First-principles data

Experimentally, YTaO4 (P2/c) has a Young's modulus of 182 GPa (film, nanoindentation). Within SevenNet-0+D3(BJ) (machine-learned potential), YTaO4 [P21/c] is found to have a Voigt–Reuss–Hill shear modulus of 78.30 GPa, a modulus of elasticity (Hill average) of 204.6 GPa and a highest Γ-point phonon frequency of the simulation cell of 808.4 1/cm.
Within GGA-PBE, the (110) surface of Pt2Pd4GeSi2 [Amm2] (5.2 Å film) is found to have an electronic density of states near the Fermi level (within about 0.2 eV) of 0.458 states/eV per atom.
As measured, Se (P3121) has a volume of 27.10 Å³/atom (diffraction). Se [P3121] was studied in PBE+D3(BJ), where its cell volume per atom equals 24.5 A^3/atom.
Within PET-OMat-S (machine-learned potential), a neutral Si-on-Ge antisite in GeSiO4 [P21/c] (36-atom cell, from the pure elements) is found to have a ΔEf of -2.89 eV.
Within PBE+D4, MgZn4S5 [R3m] is found to have an orientationally averaged effective hole mass (harmonic average) of 0.460 mₑ.
Within r²SCAN, MgZnSiGeO6 [R3] (remark: doubtful) is found to have an orientationally averaged effective hole mass (harmonic average) of 2.785 mₑ.
Tl3GaAl4 [R-3m] was studied in MACE-MPA-0 (machine-learned potential) (remark: doubtful: the cell and its end members may not have kept one structure), where its formation energy referenced to the R-3m phases of GaAl and TlAl equals 47.65 meV/atom.
Within LDA, PbGa2O4 [Ama2] (remark: doubtful) is found to have an orientationally averaged effective hole mass (harmonic average) of 2.331 mₑ.
A neutral Cu-on-Ir antisite (Cu_Ir) in IrCuAl2 [Cmme] (supercell size: 32 atoms, reference: pure elements) was studied in GGA-PBE, where its ΔEf equals 2.76 eV.
SnGe [F-43m] was studied in PET-MAD-S 1.6 (machine-learned potential), where its cell volume per atom equals 29.1 A^3/atom.
The (101) surface of L10 PdPt [P4/mmm] (11.2 Å film) was studied in LDA, where its electronic density of states near the Fermi level (within about 0.2 eV) equals 1.954 states/eV per atom.
A Ga substitutional on Cd (Ga_Cd) (next to 6 Se) in Cd3SSe2 [P-3m1] (substituted fraction x = 1/12) was studied in GGA-PBE, where its lattice constant a equals 3.979 angstrom, its c equals 9.761 angstrom, its ⟨d⟩ from the doped site to its 6 NNs equals 2.758 angstrom and its ΔV/V (per-atom volumes) equals -0.982 %.
Substitutional Ga (Ga_Al) in Al [Fm-3m] (substituted fraction x = 1/27) was studied in r²SCAN, where its electronic density of states near the Fermi level (within about 0.4 eV) equals 0.383 states/eV per atom.
An In substitutional on Cd (In_Cd) (site 2 of 2) in Cd2MnS3 [P3m1] (dopant: In, 5.56%) was studied in GGA-PBE (remark: not the ground state), where its lattice constant a equals 4.124 angstrom, its c equals 10.06 angstrom, its ⟨d⟩ from the doped site to its 4 NNs equals 2.530 angstrom and its ΔV/V (per-atom volumes) equals 0.146 %.
Within r²SCAN, Sr2Ag5Zn5 [P6mm] (remark: doubtful) is found to have an electronic density of states near the Fermi level (within about 0.4 eV) of 0.459 states/eV per atom.
B substituting for C (site 1 of 2) in SnSi3C4 [R3m] (under -0.5% of biaxial strain in the (111) plane (on the ordered crystal's own axes), 1 in 16) was studied in GGA-PBE (remark: doubtful), where its net spin magnetisation per cell equals 0.000 μB and its maximum local spin moment equals 0.000 μB.
Within GGA-PBEsol, Al3GaN4 [Cm] is found to have an orientationally averaged effective hole mass (harmonic average) of 0.644 mₑ.
Within GGA-PBEsol, a (11-20) slab of InAlN2 [R3m] (d_slab = 9.9 Å) is found to have an ionization potential (IP) of 5.26 eV.
Hg2ZnTe3 [Imm2] was studied in GGA-PBE, where its Voigt–Reuss–Hill shear modulus equals 15.34 GPa, its modulus of elasticity (Hill average) equals 40.40 GPa, its isotropic Poisson ratio (VRH) equals 0.317, its longitudinal sound speed in the polycrystalline material equals 2.883 km/s, its aggregate shear-wave velocity VS equals 1.494 km/s and its ΘD (elastic) equals 153.4 K.
Within r2SCAN+rVV10, WMo2 [Fmmm] is found to have an electronic density of states near the Fermi level (within about 0.2 eV) of 0.520 states/eV per atom and a ⟨vF⟩ of 7.630 10⁵ m/s.
A neutral Se-on-S antisite (Se_S) in a sheet of WSSe (-1% in-plane biaxial strain, 36-atom supercell) was studied in LDA (remark: doubtful), where its ionization potential (IP) equals 5.29 eV.
Within GGA-PBEsol, the (100) surface of ScCu2PS2 [I4/mmm] (3.7 Å film) is found to have an electronic density of states near the Fermi level (within about 0.2 eV) of 1.393 states/eV per atom.
A F substitutional on O (F_O) in rutile-type RuO2 (substituted fraction x = 1/16) was studied in r2SCAN+rVV10 (remark: doubtful: it includes the strain energy of another functional's geometry), where its energy of substitution equals -0.70 eV.
A (100) slab of Fe5Ni2 [C2/m] (d_slab = 4.1 Å) was studied in MACE-MPA-0 (machine-learned potential), where its E_surf equals 2.11 J/m^2.
A (110) slab of L10 NiZn [P4/mmm] (d_slab = 5.8 Å) was studied in LDA, where its work function Φ equals 4.81 eV.
Experimentally, HfGeO4 (I41/a) has a volume of 10.34 Å³/atom (diffraction). HfGeO4 [Cmmm] was studied in MACE-MPA-0 (machine-learned potential), where its cell volume per atom equals 11.2 A^3/atom.
Within MACE-MPA-0 (machine-learned potential), Ge6Se7S5 [P1] (remark: doubtful: it relaxed to a cell whose proportions differ from the given one's by over 8%) is found to have a cell volume per atom of 30.5 A^3/atom.
Within GGA-PBE, In3Ga2P4As [R3m] is found to have a bulk modulus K of 61 GPa.
Within r²SCAN, a neutral As vacancy (V_As) in Ga2NAs [P3m1] (36-atom supercell) is found to have an electronic density of states near the Fermi level (within about 0.4 eV) of 0.126 states/eV per atom.
Within GGA-PBEsol, a (0001) slab of WRh3 [P6_3/mmc] (d_slab = 4.3 Å) is found to have a work function Φ of 5.22 eV.
Within r²SCAN, a Sb substitutional on Ge (Sb_Ge) (next to 4 Ge) in Ge2Si [I-4m2] (substituted fraction x = 1/20) is found to have a calculated largest gap near EF of 0.741 eV and a calculated HOMO-LUMO gap of 0.000 eV.
Within PBE+D3, a (100) slab of Au3CuSn4 [C2/m] (d_slab = 5.4 Å) is found to have an electronic density of states near the Fermi level (within about 0.2 eV) of 0.479 states/eV per atom.